First-principles data

Formula & Symmetry & Functional & Formation energy per atom [eV atom⁻¹] & experiment \\
\hline
Hg$_{3}$BeS$_{4}$ & No. 121 & r2SCAN & -0.44 & - \\
stillwellite-type BaBPO$_{5}$ & - & HSE06 & -2.81 & - \\
VMoC & No. 156 & r2SCAN & -0.35 & - \\
NaY(SO4)2 & C2/m & r2SCAN+rVV10 & -2.25 & - \\
Ag5SbS4 & Cmc21 & r2SCANh & -0.21 & - \\
Th2Zn17-type Y$_{2}$Co$_{17}$ & - & r2SCAN & -0.07 & - \\
Mg$_{15}$SnB$_{144}$N$_{16}$ & No. 160 & r2SCAN & -0.41 & - \\
zircon-type LuVO$_{4}$ & No. 141 & r2SCAN+rVV10 & -3.29 & - \\
BiO$_{2}$ & No. 15 & r2SCAN & -1.10 & - \\
TaMo$_{2}$ & No. 139 & r2SCAN+rVV10 & -0.18 & - \\
SrSi & No. 62 & r2SCAN & -0.54 & SrSi (Cmcm): formation enthalpy -103.4 kJ/mol (powder, 298 K, Knudsen effusion mass spectrometry and weight loss) \\
La12Ni6Zn & Im-3 & r2SCAN & -0.23 & - \\
La$_{2}$Ge$_{3}$ & No. 2 & r2SCAN & -0.86 & - \\
Ga$_{2}$TiO$_{5}$ & No. 58 & r2SCAN & -2.46 & - \\
Tl$_{8}$MgSn$_{7}$P$_{8}$S$_{32}$ & No. 1 & HSEsol & -0.47 & - \\
Sr$_{9}$Sn$_{3}$N$_{2}$ & No. 164 & r2SCAN+rVV10 & -0.83 & - \\
TlLa$_{3}$O$_{6}$ & No. 36 & HSE06 & -2.81 & - \\
NiAs-type BaO & P63/mmc & r2SCAN & -2.74 & BaO (Fm-3m): formation enthalpy -548 kJ/mol (quoted experimental value) \\
HfTa$_{2}$C & No. 65 & r2SCAN+rVV10 & -0.50 & - \\
In$_{15}$RhSe$_{16}$S$_{8}$ & No. 1 & r2SCAN+rVV10 & -0.56 & - \\
Ag7TaS6 & Pc & r2SCAN & -0.38 & - \\
Li$_{2}$NiSnO$_{4}$ & No. 10 & HSE06 & -1.79 & - \\
InI$_{2}$Br & No. 1 & r2SCAN+rVV10 & -0.74 & - \\
Ti$_{2}$Pd$_{5}$Ag$_{4}$Pb & No. 123 & r2SCAN & -0.24 & - \\
ordered Mg$_{0.5}$Zn$_{0.5}$SiAs$_{2}$ & No. 82 & r2SCANh & -0.36 & - \\
Ba$_{3}$Y$_{2}$O$_{6}$ & No. 64 & r2SCAN+rVV10 & -3.30 & - \\
CaSnO$_{3}$ & No. 148 & r2SCAN & -2.49 & - \\
PbZrO$_{4}$ & No. 65 & r2SCAN+rVV10 & -2.37 & - \\
Ba$_{7}$MnAl$_{16}$O$_{32}$ & No. 1 & r2SCAN & -3.25 & - \\
β-Ti3Au & Pm-3n & r2SCAN & -0.39 & - \\
HfTeS & No. 156 & rev-vdW-DF2 & -1.21 & - \\
ZnC$_{4}$N$_{2}$H$_{14}$Br$_{4}$ & No. 14 & r2SCAN+D4 & -0.43 & - \\